[r2SCAN] Mg2LaAu2Ga2 [R-3m], lattice fixed to that of Mg2HfAu2Ga2: mean NN distance = 2.652 Å, average nearest-neighbor distance at the 14-coordinate La site = 3.204 Å
[PBEsol] ZrRu8 [I4/mmm]: V/N = 14.2 Å3/atom
[PBEsol] Cr3Hf2Ta3C8 [P2/m], uniaxially strained by +4.5% along [001]: largest single-site spin moment (m_max) = 1.676 Bohr magnetons, σ (uniaxial, tension positive) = 18.93 GPa
[r2SCAN] Sr2LuBiO6 [C2/m]: calculated energy gap = 2.35 eV
[HISS] LiCuAg3Zn4 [Imm2], +0.5% biaxial strain in the (010) plane: V/N = 15.3 Å3/atom
[MACE-MPA-0 (machine-learned potential)] Zn6Te5S [I222]: softest optical mode frequency at q = 0 (negative if unstable) = 46.32 1/cm
[r2SCAN] rock-salt TiN [Fm-3m]: V/N = 9.5 Å3/atom [measured: volume = 9.51 Å³/atom (diffraction)]
[DSH] Zn4Si3GeO12 [P-1], at p = 5 GPa: calculated energy gap = 6.75 eV
[BEEF-vdW] Mg2HfZrRh2Ga2 [P-4m2], ordered P-4m2 structure with 33% unlike-atom pairs: V/N = 18.2 Å3/atom
[r2SCAN] Cu2ZnSnS3Se [Cc], biaxial ε∥ = +3%, (001) plane: calculated energy gap = 0.00 eV
[rVV10] C2H6Cl5SeTa [Cmc2_1]: V/N = 17.0 Å3/atom
[HSE06] Mg5Pt3 [Cmmm]: calculated energy gap = 0.00 eV
[rev-vdW-DF2] CuS2C2O6Cl6 [P-1]: V/N = 16.4 Å3/atom
[r2SCAN0+SOC] AuScBrI3 [P1]: calculated minimum direct energy gap = 4.095 eV
[AM05] TiNi4Al3 [I4/mmm], lattice fixed to that of TiNi4In3: average DOS within approximately ±0.2 eV of the Fermi level = 0.514 states/eV per atom
[optB86b-vdW] Pt7Pd [Fm-3m]: average DOS within approximately ±0.2 eV of the Fermi level = 1.906 states/eV per atom
[MS0] BaSr2CaS4 [Cmmm]: V/N = 28.0 Å3/atom
[r2SCAN+rVV10] C3H5N3O8 [Cmc2_1], biaxial ε∥ = -0.5%, (001) plane (remark: doubtful): direction-averaged hole mass mh (harmonic mean) = 5.591 m_e
[PBEsol] In2ScN3 [P3m1]: direction-averaged hole mass mh (harmonic mean) = 0.425 m_e
[PET-OMat-S (machine-learned potential)] Cd3N2 [R-3c]: stiffness matrix element C44 = 28.91 GPa, Poisson's ratio (Hill) = 0.344, polycrystalline longitudinal elastic wave velocity vl = 4.254 km s⁻¹, transverse sound velocity vt of the polycrystalline aggregate = 2.077 km s⁻¹, Debye temperature (elastic) = 274.3 K
[HSE06] MnFe3Te4 [P-42m] (remark: doubtful): formation energy per atom = -0.43 eV/atom
[r2SCAN] YPt5 [Cm], lattice fixed to that of PuPt5: average DOS within approximately ±0.4 eV of the Fermi level = 0.821 states/eV per atom
[LDA] CoFCl [P21/m], spins parallel: net magnetic moment μ = 1.00 μB/atom
[PET-OMat-S (machine-learned potential)] Mn6PdPt3Ni4 [P1] (remark: not the ground state): softest optical mode frequency at q = 0 (negative if unstable) = 73.22 1/cm